thorium titanate (space group C2/c) by DFT (r2SCAN) → formation enthalpy -3.6 eV per atom; vs observed: ThTi2O6 (C2/m): formation enthalpy -3.566 eV/atom (298 K, oxide melt drop solution calorimetry)